Simulation summary

CrBr2Cl (space group P1)
functional: r²SCAN+rVV10
formation energy: -1.40 eV per atom

tetragonal V7Mo intermetallic (space group I4/mmm, No. 139)
functional: PET-OMat-S (machine-learned potential)
remark: without LO-TO splitting
highest zone-center phonon: 274 cm⁻¹

tetragonal Au3BiS4 (gold bismuth sulfide) (space group I-42m, No. 121)
functional: r²SCAN+SOC
calculated band gap: 0.00 eV

tetragonal Sr4Zn intermetallic (space group I4/mmm, No. 139)
functional: AM05
lowest optical phonon at the zone centre (negative if imaginary): 49.55 cm⁻¹

MgGa2SnN4 (space group I-42m)
functional: PBEsol
remark: without LO-TO splitting
highest zone-center phonon: 646 cm⁻¹

4H-ZnS (space group P63mc, No. 186), +1.2% biaxial strain parallel to (0001)
functional: LDA
energy relative to the unstrained cell: 2.696 meV/atom
mean in-plane stress, positive in tension: 1.874 GPa

rhombohedral In3Al2As4Sb (space group R3m, No. 160), same cell size and shape as Ga3Al2As4Sb
functional: AM05
density of states within about 0.2 eV of the Fermi level: 0.058 states/eV per atom

YRu2AlSi (space group I4mm)
functional: MACE-MPA-0 (machine-learned potential)
shear modulus (Hill average): 52.73 GPa
Young's modulus (Hill average): 138.3 GPa
elastic constant C11: 199.6 GPa
elastic constant C12: 108.0 GPa
elastic constant C13: 79.77 GPa
elastic constant C33: 175.3 GPa

monoclinic Sr3CaPt4Ga2 intermetallic (space group C2, No. 5)
functional: WC
density of states within about 0.4 eV of the Fermi level: 0.444 states/eV per atom

tetragonal MgPd5Te (magnesium palladium telluride) (space group P4/mmm, No. 123)
functional: PBEsol
lowest optical phonon at the zone centre (negative if imaginary): 94.94 cm⁻¹
resistivity from phonons at 300 K (in the basal plane): 22.28 μΩ cm
resistivity from phonons at 300 K (along c): 12.29 μΩ cm
electron-phonon coupling constant λ: 0.143
electrons' mean free path at 300 K: 18.30 nm

rock salt GaTe, uniaxial strain ε = -3% along [111]
functional: HISS+SOC
calculated band gap: 0.00 eV
experiment: unstrained GaTe (C2/m): band gap = 1.69 eV (298 K)

monoclinic RbVI6 (rubidium vanadium iodide) (space group C2/m, No. 12)
functional: PET-OMat-S (machine-learned potential)
volume: 44.5 Å³ per atom

rhombohedral Zr3Si3N8 (space group R-3m, No. 166)
functional: PBEsol
formation energy: -1.10 eV per atom

trigonal MgCd5Se6 (magnesium cadmium selenide) (space group P3m1, No. 156)
functional: PBEsol
calculated band gap: 0.74 eV

tetragonal RhCuAl2 intermetallic (space group P4/mmm, No. 123)
functional: HSE03
density of states within about 0.2 eV of the Fermi level: 0.302 states/eV per atom
mean Fermi velocity: 8.323 10⁵ m/s
shear modulus (Hill average): 62.38 GPa
Young's modulus (Hill average): 166.4 GPa
Poisson's ratio (Hill average): 0.334
longitudinal speed of sound in a polycrystal: 6.003 km/s

tetragonal ScZrP2 (scandium zirconium phosphide) (space group I41/amd, No. 141)
functional: r²SCAN+SOC
density of states within about 0.2 eV of the Fermi level: 0.337 states/eV per atom

Pb3SeTe2 (space group Immm), -1% biaxial strain in the (001) plane
functional: GFN1-xTB (tight binding)
energy relative to the unstrained cell: 3.262 meV/atom
mean in-plane stress, positive in tension: -1.843 GPa

Ra2Be4AsP3 (space group Amm2)
functional: PBEsol
formation energy: -0.66 eV per atom

tetragonal InAl4N5 (indium aluminum nitride) (space group I-4m2, No. 119)
functional: PBEsol
elastic constant C33: 250.5 GPa
elastic constant C44: 137.1 GPa
Poisson's ratio (Hill average): 0.277
Vickers hardness (empirical estimate): 14.71 GPa
longitudinal speed of sound in a polycrystal: 8.592 km/s
transverse speed of sound in a polycrystal: 4.771 km/s

tetragonal BaSrCa2P2O (space group I4mm, No. 107)
functional: RS-DDH
calculated band gap: 1.65 eV

tetragonal ZrVGa intermetallic (space group I4/mmm, No. 139)
functional: PET-OMat-S (machine-learned potential)
volume: 17.4 Å³ per atom

L10 NiFe (space group P4/mmm), +3% uniaxial strain along [100], other dimensions held
functional: HSE06
magnetic moment: 2.07 μB per atom
experiment: unstrained Fe0.5Ni0.5 (alloy, Fm-3m): saturation moment per atom = 1.65 μB (magnetisation)

triclinic Mg3Zn3S2Se2Te2 (space group P1, No. 1)
functional: AM05
remark: doubtful: it includes the strain energy of another functional's geometry
formation energy: -0.81 eV per atom

tetragonal ZnAl2SiN4 (space group I-42m, No. 121), same cell size and shape as ZnAl2GeN4
functional: PBEsol
remark: without LO-TO splitting
highest zone-center phonon: 767 cm⁻¹

triclinic Mg3ZnSi4As8 (space group P1, No. 1)
functional: r2SCAN
mean distance from Zn to its 4 nearest neighbours: 2.498 Å

rhombohedral SnGe3O6 (space group R3, No. 146), at 1 GPa
functional: SCAN0
calculated band gap: 4.74 eV

cubic YPd2Sn intermetallic (space group Fm-3m, No. 225), at 7.5 GPa
functional: AM05
volume: 17.8 Å³ per atom
experiment: YPd2Sn (Fm-3m) at ambient pressure: volume = 18.96 Å³/atom (diffraction)

SnSiSe3 (space group R-3)
functional: PBEsol
formation energy: -0.28 eV per atom

hexagonal Rb3AgTe (rubidium silver telluride) (space group P63/m, No. 176), same cell size and shape as Cs3AgTe
functional: SOGGA
remark: doubtful
density of states within about 0.2 eV of the Fermi level: 0.423 states/eV per atom

tetragonal TiSi4C5 (space group I-4, No. 82)
functional: PET-OMAD-S+D3(BJ) (machine-learned potential)
bulk modulus: 205 GPa

rhombohedral CdSiF6 (space group R-3, No. 148)
functional: HSE06
electron effective mass: 0.60 electron masses

PdNi2Sn (space group P4/mmm)
functional: PET-OMat-S (machine-learned potential)
lowest optical phonon at the zone centre (negative if imaginary): 114.9 cm⁻¹